Compound & Space group & System & Theory & Remark & Result & measured \\
\hline
HfZrTi2O8 & C222, orthorhombic & neutral hafnium antisite on the titanium site, periodic cell with 36 atoms & GGA-PBEsol & - & mean outward relaxation of the nearest neighbours around the defect 0.085 Å; max. displacement of host atoms 0.123 Å & - \\
zirconium mononitride & P63/mmc, hexagonal & (10-10) surface, 5.5-Å-thick slab & DFT-LDA & - & average DOS within approximately ±0.2 eV of the Fermi level 0.221 states/eV per atom & - \\
TaNbMo3 & R3m, rhombohedral & (11-20) surface, 9.1-Å-thick slab & revPBE & doubtful: it includes the strain energy of another functional's geometry & surface energy σ 2.7 J m⁻² & - \\
MoCrAlC & P63mc, hexagonal & neutral aluminum antisite on the molybdenum site, 32-atom supercell, referenced to the pure elements & GGA-PBEsol & - & E_f 0.8 eV & - \\
HfZr3O8 & P-42m & neutral Zr vacancy (site 2 of 2), 24-atom cell & DFT-LDA & - & M_tot per cell 4 Bohr magnetons; max. atomic spin moment ms 0.662 Bohr magnetons & - \\
ZrVP & Pnma, orthorhombic & neutral vanadium antisite on the phosphorus site, 24-atom supercell, referenced to the pure elements & PET-MAD-S 1.6 (machine-learned potential) & - & E_f 4.6 eV & - \\
SnSi3C4 & P-43m & neutral Sn-on-Si antisite, 64-atom cell, from the pure elements & r²SCAN & - & E_f 2.4 eV & - \\
YScPb & I4/mmm, tetragonal & (100) surface, 4.5-Å-thick slab & r²SCAN & - & surface energy σ 1.2 J m⁻² & - \\
beta-gallia & - & - & MACE-MPA-0 (machine-learned potential) & - & formation energy from the elements -2.0 eV atom⁻¹ & formation enthalpy -1089.1 kJ/mol (monoclinic, 298 K) \\
AgAl5 & C2/m & - & GGA-PBEsol & - & average DOS within approximately ±0.2 eV of the Fermi level 0.348 states/eV per atom & - \\
boron nitride & P-6m2, hexagonal & isolated sheet, 3 ML & GLLB-SC & - & direction-averaged hole mass mh (harmonic mean) 1.560 m₀ & - \\
MgGe2O5 & Cmcm, orthorhombic & - & SevenNet-l3i5 (machine-learned potential) & - & volume 11 Å³ per atom & - \\
alpha-quartz SiO2 & P3221 & (0001) surface, 5.5 Å film & HSE & - & calculated min. direct gap 5.278 eV & bulk SiO2 (P42/mnm): optical gap 8.75 eV (single crystal, 290 K, optical absorption threshold) \\
HfZr3N4 & R-3m, rhombohedral & tungsten dopant on a zirconium site (site 2 of 2), substituted fraction x = 1/12 & PET-MAD-S 1.6 (machine-learned potential) & - & substitutional energy 4.6 eV & - \\
ZrO2 & Pca21 & N substituting for O (3-fold site), 1 in 16 & GGA-PBEsol & - & substitutional energy 5.3 eV & - \\
PdCu3 & P4/mmm, tetragonal & with -2% equibiaxial strain applied parallel to (001) & GGA-PBEsol & - & average DOS within approximately ±0.4 eV of the Fermi level 0.364 states/eV per atom & - \\